{"compound": "brannerite-type zinc metavanadate", "space_group": "C2/m, No. 12", "system": "uniaxial strain ∥ [001]: +2%", "measured": "unstrained ZnV2O6 (C2): volume = 11.07 Å³/atom (diffraction)", "method": "DFT (PBEsol)", "mean atomic volume [Å^3/atom]": 11.2}
{"compound": "Ag2Mg2Sr", "space_group": "I4/mmm, No. 139", "method": "HISS", "mean atomic volume [Å^3/atom]": 25.7}
{"compound": "Cr2Nb2TaN5", "space_group": "Imm2, No. 44", "system": "at 5 gigapascals", "method": "DFT (PBEsol)", "mean atomic volume [Å^3/atom]": 9.6}
{"compound": "HgBaNaSb", "space_group": "F-43m, No. 216", "method": "hybrid DFT (HSE06)", "mean atomic volume [Å^3/atom]": 32.8}
{"compound": "IrPtCo6Si4", "space_group": "Pm", "system": "+1% biaxial strain in the (001) plane", "method": "DFT (PBEsol)", "mean atomic volume [Å^3/atom]": 11.4}
{"compound": "ZnCd2PbSe4", "space_group": "Pm, No. 6", "system": "ordered, space group Pm, 46% unlike pairs", "method": "hybrid DFT (HSE06)", "mean atomic volume [Å^3/atom]": 29.6}
{"compound": "GeTiS2Te2", "space_group": "P-3m1, No. 164", "method": "rev-vdW-DF2", "mean atomic volume [Å^3/atom]": 22.8}
{"compound": "Sn3MoS4Se4", "space_group": "P3m1, No. 156", "method": "r2SCAN+rVV10", "mean atomic volume [Å^3/atom]": 23.5}
{"compound": "Al3Te2Se2", "space_group": "C2/m, No. 12", "method": "WC", "mean atomic volume [Å^3/atom]": 23.5}
{"compound": "CuRuTaMg", "space_group": "P4/nmm, No. 129", "method": "DFT (PBEsol)", "mean atomic volume [Å^3/atom]": 15.4}
{"compound": "NiPt7", "space_group": "Fm-3m, No. 225", "method": "hybrid DFT (HSE06)", "remark": "doubtful: the run may have ended in a false, metastable or unconverged electronic or spin state", "mean atomic volume [Å^3/atom]": 14.8}
{"compound": "Fe6AlSi", "space_group": "P4/mmm", "method": "DFT (PBEsol)", "mean atomic volume [Å^3/atom]": 11.3}
{"compound": "Ga2Ir", "space_group": "Fm-3m, No. 225", "measured": "Ga2Ir (Cmcm): volume = 15.32 Å³/atom (diffraction)", "method": "PET-MAD-S 1.6 (machine-learned potential)", "mean atomic volume [Å^3/atom]": 17.2}
{"compound": "TiNaCs2Cl6", "space_group": "Fm-3m, No. 225", "system": "at 6 gigapascals", "method": "PET-OMat-S (machine-learned potential)", "mean atomic volume [Å^3/atom]": 24.4}
{"compound": "PbSi6C3Ge4", "space_group": "R3m, No. 160", "method": "DFT (PBEsol)", "mean atomic volume [Å^3/atom]": 17.4}
{"compound": "Zn4Si3GeO12", "space_group": "P-1, No. 2", "system": "at 10 gigapascals", "method": "DFT (r2SCAN)", "mean atomic volume [Å^3/atom]": 8.2}
{"compound": "carbon diselenide", "space_group": "Pbcn, No. 60", "system": "at 6 gigapascals", "method": "DFT-LDA", "mean atomic volume [Å^3/atom]": 20.1}
{"compound": "SiGe4C3", "space_group": "I-42m, No. 121", "system": "(100) in-plane biaxial strain of +4.5%", "method": "hybrid DFT (HSE06)", "mean atomic volume [Å^3/atom]": 14.8}
{"compound": "Ag8Fe", "space_group": "I4/mmm, No. 139", "method": "DFT (r2SCAN)", "mean atomic volume [Å^3/atom]": 16.9}
{"compound": "Sn2STe", "space_group": "Amm2, No. 38", "method": "r2SCAN+rVV10", "mean atomic volume [Å^3/atom]": 28.1}
{"compound": "Hg3Be5S7Se", "space_group": "P3m1", "system": "+0.8% biaxial strain in the (10-10) plane", "method": "DFT (r2SCAN)", "mean atomic volume [Å^3/atom]": 18.8}
{"compound": "Sn3Ga2Cd2", "space_group": "P1, No. 1", "method": "DFT (PBEsol)", "mean atomic volume [Å^3/atom]": 23.6}
{"compound": "BiY2O2", "space_group": "I4/mmm, No. 139", "system": "at 5 gigapascals", "method": "PET-OMAD-S (machine-learned potential)", "mean atomic volume [Å^3/atom]": 18.5}
{"compound": "Cu2AgFe", "space_group": "I-4m2, No. 119", "method": "DFT-LDA", "mean atomic volume [Å^3/atom]": 12.3}